First-principles data

| compound | symmetry | method | bulk modulus B$_0$ [GPa] | observed |
|---|---|---|---|---|
| chalcopyrite lithium indium sulfide | I$\bar{4}$2d | r2SCAN | 40 | - |
| Os$_4$Tc$_4$CN | P$\bar{6}$m2 | r2SCAN | 395 | - |
| antimony(III) telluride | Pnma | r2SCAN+rVV10 | 24 | Sb2Te3 (alpha, rhombohedral, R-3m): bulk modulus = 36.1 GPa (powder, equation of state from earlier experiments) |
| strontium platinum aluminum arsenide Sr$_2$Pt$_7$AlAs$_3$ | I$\bar{4}$m2 | r2SCAN | 137 | - |
| KGaAl2SnP4 | P63mc | r2SCAN+rVV10 | 62 | - |
| AlInAuAgTe$_4$ | I$\bar{4}$ | r2SCAN+rVV10 | 51 | - |
| Fe$_4$V$_2$GeSi | P4/mmm | r2SCAN | 194 | - |
| Ga$_2$SbAs | Pmn2$_1$ | r2SCAN+rVV10 | 63 | - |